- As1 Br1 O4 Th1 [C2/m, no. 12]: r2SCAN calculated band gap 3.49 eV
- NaCa2Al2(PO4)2(OH)F4·2H2O [P21/m, no. 11]: r2SCAN volume 9.8 Å³/atom [experimental value: volume = 9.82 Å³/atom (diffraction)]
- Ge1 Mg4 S6 [Cc, no. 9]: r2SCAN electrons per atom (filled shells, Ge 4s) 1.2, band centre from the valence band top (filled shells, Ge 4s) -10.04 eV, electrons per atom (filled shells, Ge 4p) 2.3, electrons per atom (filled shells, S 3p) 5.1, band centre from the valence band top (filled shells, S 3p) -1.93 eV
- Ce3 Pb2 Pd1 Pt2 Tl1 [Amm2, no. 38]: r2SCAN formation energy -0.89 eV/atom
- Ag1 Pt5 [Cmmm, no. 65]: r2SCAN (remark: metallic, and in good metals electrons carry most of the heat) bulk over shear modulus 3.57, longitudinal sound speed 4.10 km/s, transverse sound speed 1.85 km/s, mean sound speed 2.09 km/s, Debye temperature 249 K, minimum lattice thermal conductivity 0.70 W/(m K)
- C13H18BrNO2 [P-1, no. 2]: r2SCAN+rVV10 shifted to the HSE06 gap refractive index at long wavelengths 1.76, electronic permittivity 3.09, refractive index at 589 nm 1.81, birefringence at long wavelengths 0.401, birefringence at 589 nm 0.480, Abbe number 18
- NbNiPd [Pmmn]: r2SCAN permittivity at 633 nm (ε1) 7.8, permittivity at 633 nm (ε2) 28
- Ni1 Zn2 Zr1 [Pmmn, no. 59]: r2SCAN resistivity times mean free path along worst axis 19.1 ×10⁻¹⁶ Ω m²